Calculated properties

Crystal & Symmetry & System & Method & Remark & Result & measured \\
\hline
ordered Na0.5Li0.5Ta0.5Nb0.5O3 & C2 & - & DFT-PBEsol & - & mean atomic volume 13 A^3/atom & - \\
PtSnS4 & P2/m & 2D slab, 2-layer stack & HSE06@PBE & - & EA 4.7 eV & - \\
epsilon-indium sulfide & - & (10-11) slab, 8.2-Å-thick slab & DFT-PBE & - & γ_surf 0.1 J m-2 & - \\
tantalum nitride (TaN) & - & (10-10)-oriented slab, thickness ~7 Å, Nb replacing the outermost Ta atoms & DFT (LDA) & - & average distance from each atom to its closest neighbor 2.062 angstrom; thickness excluding van der Waals radii 5.579 angstrom; minimum distance d_min from a substitution site to any atom in the rest of the slab 2.048 angstrom & - \\
ordered Zn0.5Hg0.5Se0.5Te0.5 & R3m & (11-20) slab, 8.6-Å-thick slab & optB86b-vdW & - & EA 4.3 eV & - \\
CuCo3 & Pm-3m & - & MACE-MPA-0 (machine-learned potential) & - & B0 185 GPa & - \\
TiZr2N3 & Immm & - & PET-OMAD-S (machine-learned potential) & - & mean atomic volume 11 A^3/atom & - \\
TaSiAs & P4/nmm & (100) surface, 7.0 Å film & DFT (LDA) & doubtful: it includes the strain energy of another functional's geometry & γ_surf 2.2 J m-2 & - \\
thortveitite-type indium germanate & C2/m & (1 1 0) slab, 10.5-Å-thick slab & DFT-r2SCAN & - & EA 5.4 eV & - \\
MgKAs & P4/nmm & (1 0 0) slab, 9.2-Å-thick slab & RPBE & - & EA 2.0 eV & - \\
ordered Ge0.125Si0.875C & P3m1 & gallium atom occupying a silicon lattice site (site 6 of 7), 14.3% Ga-doped & DFT-PBE & - & cell length a 3.130 angstrom; lattice constant c 20.86 angstrom & - \\
h-magnesium oxide & P63/mmc & neutral magnesium monovacancy, 32-site supercell & DFT-PBE & - & largest single-site spin moment (m_max) 0.287 Bohr magnetons & - \\
WSeTe & P-3m1 & sheet, 1 layer & r2SCAN+D3(BJ) & - & formation energy -0.2 eV atom⁻¹ & - \\
β-tellurium dioxide & Pbca & - & PBEsol+D3(BJ) & doubtful & directionally averaged hole effective mass (harmonic mean) 0.910 m_0 & - \\
copper indium oxide (CuInO2) & P3m1 & (11-20) slab, 5.2-Å-thick slab & DFT-PBEsol & - & γ_surf 0.9 J m-2 & - \\
B1 sodium chloride & - & - & rev-vdW-DF2 & - & mean atomic volume 23 A^3/atom & volume = 22.19 Å³/atom (diffraction) \\